{"formula": "rhombohedral ordered Ge0.7Si0.3", "sg": "R3m", "xc": "PET-OMat-S (machine-learned potential)", "shear modulus (VRH average) [GPa]": 48.78, "Young's modulus (Voigt–Reuss–Hill average) [GPa]": 117.2}
{"formula": "In3GaTe2Se2", "sg": "P3m1", "case": "+0.5% uniaxial strain along [1-100]", "xc": "PBE+D3(BJ)", "average strain perpendicular to the loading direction [%]": -0.123}
{"formula": "rhombohedral Ru4Ge3Pb", "sg": "R3", "xc": "PET-OMat-S (machine-learned potential)", "lowest zone-centre optic mode frequency (negative when imaginary) [1/cm]": 83.38}
{"formula": "rhombohedral Os2ScY4Mg", "sg": "R-3m", "case": "at 1.5 GPa", "xc": "PET-OMat-S (machine-learned potential)", "average volume per atom [A^3/atom]": 22.1}
{"formula": "monoclinic PtHfS4", "sg": "P2/m", "case": "under biaxial strain of -2.4% in the (100) plane", "xc": "PBE+D3(BJ)", "remark": "doubtful", "average high-frequency dielectric constant": 13.00, "n_avg (long-wavelength limit, mean over directions)": 3.606}
{"formula": "orthorhombic ordered Hf0.5Ti0.5Ge", "sg": "Pmn2_1", "xc": "PET-OMAD-S (machine-learned potential)", "bulk modulus [GPa]": 128}
{"formula": "orthorhombic CuFe3", "sg": "Cmmm", "xc": "WC", "remark": "doubtful: it includes the strain energy of another functional's geometry", "formation energy per atom [eV atom⁻¹]": 0.15}
{"formula": "trigonal tin monophosphide", "sg": "P-3m1", "xc": "PBE+D3(BJ)", "average volume per atom [A^3/atom]": 25.4}
{"formula": "Ru4GeSi3", "sg": "R3", "case": "+2% biaxial strain in the (0001) plane", "xc": "PET-OMAD-S (machine-learned potential)", "average volume per atom [A^3/atom]": 13.5}
{"formula": "cubic ordered Al0.75In0.25P", "sg": "P-43m", "case": "uniaxial [001] strain of +0.5%", "xc": "PBEsol", "average volume per atom [A^3/atom]": 21.6}
{"formula": "orthorhombic Mn3AgF10", "sg": "Fddd", "xc": "PBE+U", "formation energy per atom [eV atom⁻¹]": -2.58}
{"formula": "trigonal cadmium(II) sulfide", "sg": "P3m1", "xc": "r²SCAN", "average volume per atom [A^3/atom]": 25.4, "expt.": "CdS (F-43m): volume = 24.81 Å³/atom (diffraction)"}
{"formula": "B27 titanium monosilicide", "case": "under biaxial strain of +2.25% in the (001) plane", "xc": "PET-MAD-S 1.6 (machine-learned potential)", "strain-induced change in total energy [meV atom⁻¹]": 13.50, "average in-plane stress (tensile positive) [GPa]": 6.263}
{"formula": "TiSSe", "case": "sheet, strained +1% along both in-plane axes", "xc": "PBEsol", "calculated VBM–CBM gap [eV]": 0.00}
{"formula": "gallium(III) arsenide", "xc": "LDA", "directional harmonic mean hole mass ⟨1/m_h*⟩⁻¹ [m_e]": 0.076, "expt.": "hole mass = 0.5 m_e (zinc blende)"}
{"formula": "byströmite (magnesium antimonate)", "xc": "HSE06", "calculated E_g (direct) [eV]": 3.144, "expt.": "optical gap = 4.3 eV (powder, optical)"}
{"formula": "tetragonal TiHfPb2O6", "sg": "P4mm", "xc": "PBE+U", "directional harmonic mean hole mass ⟨1/m_h*⟩⁻¹ [m_e]": 0.578, "ΔE (vs. P4/mmm phase) [meV atom⁻¹]": -25.87}
{"formula": "rhombohedral NbTiCN", "sg": "R3m", "xc": "PBE", "DOS near E_F (about ±0.2 eV) [states/eV per atom]": 0.339, "Fermi-surface average of v_F [10⁵ m/s]": 6.361}
{"formula": "monoclinic HfSi3O8", "sg": "C2/m", "xc": "PBEsol", "directional harmonic mean hole mass ⟨1/m_h*⟩⁻¹ [m_e]": 1.545}
{"formula": "trigonal ZnHgCd2Te4", "sg": "P3m1", "case": "P3m1 chemical order, 30% hetero-pairs", "xc": "SevenNet-l3i5 (machine-learned potential)", "average volume per atom [A^3/atom]": 34.9}
{"formula": "trigonal TiWSe3Te", "sg": "P3m1", "xc": "rev-vdW-DF2", "DOS near E_F (about ±0.2 eV) [states/eV per atom]": 0.340}
{"formula": "trigonal stannic oxide", "sg": "P3_121", "xc": "PBE+D3", "remark": "doubtful: it includes the strain energy of another functional's geometry", "formation energy per atom [eV atom⁻¹]": -1.37, "expt.": "SnO2 (tetragonal, P42/mnm): formation enthalpy = -581 kJ/mol (293 K)"}
{"formula": "Ge4Si", "sg": "Imma", "case": "-0.75% biaxial strain in the (010) plane", "xc": "PBEsol", "calculated VBM–CBM gap [eV]": 0.18, "expt.": "unstrained Ge0.8Si0.2 (alloy, Fd-3m): band gap = 0.86 eV (single crystal)"}
{"formula": "NiAs-type chromium monoantimonide", "sg": "P6_3/mmc", "case": "relaxed from P63/mmc", "xc": "AM05", "remark": "doubtful: it includes the strain energy of another functional's geometry", "formation energy per atom [eV atom⁻¹]": 0.24, "expt.": "formation enthalpy = -6 kJ/mol (give or take 0.028, at 298 K, by direct synthesis calorimetry)"}